With HSE06+D3, we obtain for the lead uranium oxide Pb₂UO₅ (space group C2/c) a V/N of 16.1 Å³ per atom.
Calculations on alpha-BiB3O6 (space group C2) with HSE06+D3 yield a V/N of 11.0 Å³ per atom. Experimentally, BiB3O6 (C2) has a volume of 11.13 Å³/atom (diffraction).